First-principles data

| crystal | space group | system | method | remark | result | experiment |
|---|---|---|---|---|---|---|
| TiSi3C4 | P3m1 | (11-20) surface, 6.3 Å film | PBE | - | surface energy σ 2.15 J m⁻² | - |
| MgS | P63mc | neutral Mg interstitial, 64-atom cell | r2SCAN | - | net spin magnetic moment per cell 0.000 μ_B; highest spin magnetic moment among all atomic sites 0.000 μ_B | - |
| HfNbTiGeO₈ | No. 16 | - | r2SCAN | doubtful: it includes the strain energy of another functional's geometry | mixing energy relative to HfNbTi₂O₈ and HfNbGe₂O₈ in the P422 structure -31.54 meV/atom | - |
| MoSi2C3 | Imm2 | (010) surface, 19.2 Å film | SevenNet-l3i5 (machine-learned potential) | - | surface energy σ 1.71 J m⁻² | - |
| GeAsSe | No. 52 | two-dimensional crystal, 3 layers | HSE06 | - | calculated lowest direct bandgap 2.428 eV | - |
| zinc blende cadmium(II) selenide | - | substitutional As impurity at the Se site, 1 in 16 | PET-OMat-S+D3(BJ) (machine-learned potential) | - | energy of substitution 1.80 eV | - |
| ordered SnSe₀.₅Te₀.₅ | No. 166 | (112̄0) slab, 8.8 Å film | LDA | - | VBM depth below vacuum 4.90 eV | - |
| ordered In₀.₅Ga₀.₅Sb | No. 8 | neutral In vacancy defect (10-fold site), 32-atom cell, from the pure elements | PBEsol | - | ΔEf 0.67 eV | - |
| TaTiAl8 | P2/m | (110) surface, 5.1 Å film | EAM (force field) | - | surface energy σ 1.09 J m⁻² | - |
| YSn₃ | No. 221 | - | LDA | - | heat of formation -0.52 eV/atom | formation enthalpy -209.2 kJ/mol (calorimetry) |
| copper monoxide | No. 131 | (101) slab, 7.7 Å film | PBE | - | surface energy σ 0.61 J m⁻² | - |
| pyrite-type palladium diselenide | - | (001) slab, 6.2 Å film | r2SCAN | - | VBM depth below vacuum 5.32 eV | - |
| BC8 germanium | - | (110) slab, 7.4 Å film, hydrogen-capped | PBEsol | - | electron affinity χ 3.86 eV | - |
| PdS2 | Pbca | neutral Pd interstitial, 24-atom cell | LDA | - | greatest distance moved by any host atom 0.492 angstrom | - |
| AgBiS2 | R-3m | neutral Ag interstitial, 28-atom cell, from the pure elements | r2SCAN+rVV10 | doubtful: it includes the strain energy of another functional's geometry | ΔEf 2.44 eV | - |
| Al₂TaNbN₄O₂ | No. 1 | neutral Al vacancy defect (site 1 of 2), 30-atom cell, from the pure elements | PBEsol | doubtful: it includes the strain energy of another functional's geometry | ΔEf 10.68 eV | - |
| CdMg2Zn2O5 | Cm | - | PBE | - | mixing energy relative to CdZn₄O₅ and CdMg₄O₅ in the Cm structure -6.430 meV/atom | - |
| PbSiGe2 | R3m | - | PBE | - | V/N 27.3 Å3/atom | - |
| Cu2AgSn | Fm-3m | - | PBEsol | - | near-Fermi-level density of states (DOS, window half-width ≈ 0.4 eV) 0.215 states/eV per atom | - |
| InAlAsSb | No. 156 | (112̄0) slab, 13.0 Å film | r2SCAN | - | surface energy σ 0.53 J m⁻² | - |
| L10 AuCu | P4/mmm | (110) surface, 8.1 Å film | PBE | - | mean NN distance 2.705 angstrom; slab thickness between the outermost nuclei 6.071 angstrom; shortest interatomic distance 2.672 angstrom | - |
| beta-InSe | P63/mmc | neutral Se interstitial, under -4.5% of biaxial strain in the (0001) plane, 32-atom cell, In-rich | r2SCAN+D4 | doubtful: it includes the strain energy of another functional's geometry | ΔEf 1.62 eV | - |
| hafnium(III) nitride | No. 194 | - | AM05 | doubtful: it includes the strain energy of another functional's geometry | heat of formation -2.00 eV/atom | HfN (B1, Fm-3m): formation enthalpy -88.2 kcal/mol (298 K) |
| caesium hexafluorosilicate | No. 225 | (110) slab, 9.4 Å film | r2SCAN | - | calculated Eg 7.40 eV | - |
| trigonal Te | P3121 | (0001) surface, 10.0 Å film | r2SCAN | doubtful: it includes the strain energy of another functional's geometry | surface energy σ 0.38 J m⁻² | - |
| ordered In₀.₄Ga₀.₆As | No. 8 | substitutional Pb impurity at the In site (site 2 of 2), 1 in 6 | r2SCAN | - | a 7.212 angstrom; b 4.163 angstrom; c 17.14 angstrom; average bond length at the dopant site (4 nearest neighbors) 2.728 angstrom; relative change in mean atomic volume 1.892 % | - |
| Al₄PBi₂Sb | No. 156 | - | r2SCAN | - | near-Fermi-level density of states (DOS, window half-width ≈ 0.2 eV) 0.031 states/eV per atom | - |
| Pd2Si | P-62m | (10-10) surface, 5.6 Å film | r2SCAN | doubtful | near-Fermi-level density of states (DOS, window half-width ≈ 0.2 eV) 0.296 states/eV per atom | - |
| PtTe | No. 166 | neutral Pt interstitial, 28-atom cell | PBE | - | near-Fermi-level density of states (DOS, window half-width ≈ 0.4 eV) 0.445 states/eV per atom | - |
| Sc₆In₂CN | No. 225 | - | PBE | - | a 9.020 angstrom | - |
| rutile tin(IV) oxide | No. 136 | (100) slab, 4.8 Å film | PBE | - | VBM depth below vacuum 8.03 eV | SnO2 (rutile, P42/mnm): ionisation energy 8.5 eV |
| WSSe | P-3m1 | sheet, 3 layers | PBE+D3(BJ) | doubtful | electron affinity χ 4.30 eV | - |